Calculated properties

TaNb2MoCo8 [P3m1], at 2.5 GPa | HSE06 | electronic density of states near the Fermi level (within about 0.4 eV): 0.490 states/eV per atom | near-E_F spin polarization: -6.81 % | maximum local spin moment: 2.212 μB
HfMn3Zn8 [P3m1] | r2SCAN | electronic density of states near the Fermi level (within about 0.4 eV): 0.448 states/eV per atom | near-E_F spin polarization: -49.93 % | maximum local spin moment: 3.873 μB
Nb2MoAl [P4_2/mmc] | r2SCAN | electronic density of states near the Fermi level (within about 0.4 eV): 0.718 states/eV per atom | energy difference ΔE with respect to the Fm-3m ordered configuration: -33.81 meV atom⁻¹
Fe3Se4 [P6_3/m] | LDA | electronic density of states near the Fermi level (within about 0.4 eV): 0.984 states/eV per atom | near-E_F spin polarization: -30.71 % | maximum local spin moment: 1.447 μB; vs experiment: Fe3Se4 (monoclinic Cr3S4 type, C2/m): ordered moment 2.89 μB (powder, for Fe, 4.2 K, neutron diffraction)